* Ca₆La₃SrK₂ (space group No. 107): r2SCAN meta-GGA atomic volume 47 Å3/atom
* In₂CuAgTe₄ (space group No. 121): B3LYP atomic volume 34 Å3/atom
* Pt₂Co₃Fe (space group No. 10): HSE06 hybrid DFT (remark: doubtful) atomic volume 14 Å3/atom
* CdPtF6 (space group R-3): HSE06 hybrid DFT atomic volume 15 Å3/atom; vs observed: volume = 13.82 Å³/atom (diffraction)
* Mo₂SrBaO₈ (space group No. 6): HSE06 hybrid DFT atomic volume 17 Å3/atom
* GaGd₃O₆ (space group No. 146): r2SCANh atomic volume 13 Å3/atom; vs observed: GaGd3O6 (Cmc21): volume = 13.89 Å³/atom (diffraction)
* GaCuNi₂ (space group No. 123): r2SCAN+SOC atomic volume 11 Å3/atom
* SnRu₂Zr (space group No. 225), biaxial ε∥ = -1%, (001) plane: MACE-MPA-0 (machine-learned potential) atomic volume 17 Å3/atom
* Al₄NP₂As (space group No. 25), uniaxially strained by -0.5% along [001]: GFN1-xTB (tight binding) atomic volume 19 Å3/atom
* TlRu₂Sc₃ (space group No. 123): DFT (PBEsol) atomic volume 18 Å3/atom
* SrMg2H6 (space group P4/mmm), at 16 GPa: MACE-MPA-0 (machine-learned potential) atomic volume 10 Å3/atom
* ordered Ga₀.₂₅Al₀.₇₅N (space group No. 166): TM atomic volume 9 Å3/atom
* stannite Cu2ZnGeSe4 (space group I-42m), -1.2% uniaxial strain along [100]: r2SCAN meta-GGA atomic volume 22 Å3/atom; vs observed: unstrained Cu2ZnGeSe4 (I-42m): volume = 21.73 Å³/atom (diffraction)
* ZnHgSn2P3Sb (space group P1): PBE0 atomic volume 26 Å3/atom
* ordered Mg₀.₅Zn₀.₅S (space group No. 8): r2SCAN meta-GGA atomic volume 21 Å3/atom
* Mg₂SiSeS₃ (space group No. 1): r2SCAN meta-GGA atomic volume 23 Å3/atom
* NaGa4 (space group I4/mmm): MACE-MPA-0 (machine-learned potential) atomic volume 21 Å3/atom; vs observed: volume = 19.96 Å³/atom (diffraction)
* SrAu2CuGe (space group Imm2): r2SCAN+SOC atomic volume 21 Å3/atom
* Al₂LiNaO₄ (space group No. 166), 1/1 SL: r2SCAN meta-GGA atomic volume 9 Å3/atom
* Ir₂RhSc (space group No. 123): r2SCAN+rVV10 atomic volume 15 Å3/atom
* ScY₂MgP (space group No. 123): SevenNet-0 (machine-learned potential) atomic volume 28 Å3/atom
* TbNaO₂ (space group No. 141): DFT (PBEsol) atomic volume 14 Å3/atom
* alpha-IrV (space group No. 65): PET-MAD-S 1.6 (machine-learned potential) atomic volume 14 Å3/atom; vs observed: volume = 13.67 Å³/atom (diffraction)
* Sn₂Ni₂ScLa (space group No. 164): rev-vdW-DF2 atomic volume 21 Å3/atom
* CuCN (space group No. 183): r2SCAN+D3(BJ) atomic volume 15 Å3/atom
* ordered In₀.₅Al₀.₅N (space group No. 166), biaxial ε∥ = +1.2%, (0001) plane: PET-OMAD-S+D3(BJ) (machine-learned potential) atomic volume 10 Å3/atom
* ordered Hg₀.₂Zn₀.₈Te (space group No. 160), pressurized to 1 GPa: DFT-LDA atomic volume 29 Å3/atom
* CdBe₃Te₄ (space group No. 215): WC atomic volume 25 Å3/atom
* ordered PtSe₀.₇₅S₁.₂₅ (space group No. 6): r2SCAN+D3(BJ) atomic volume 20 Å3/atom
* Ga₂AlCr₆C₃ (space group No. 12): MACE-MPA-0 (machine-learned potential) atomic volume 11 Å3/atom
* SnC3Si6 (space group Cm): HSE06 hybrid DFT atomic volume 15 Å3/atom
* Pd₃Hg₂ (space group No. 12): HSE06 hybrid DFT atomic volume 17 Å3/atom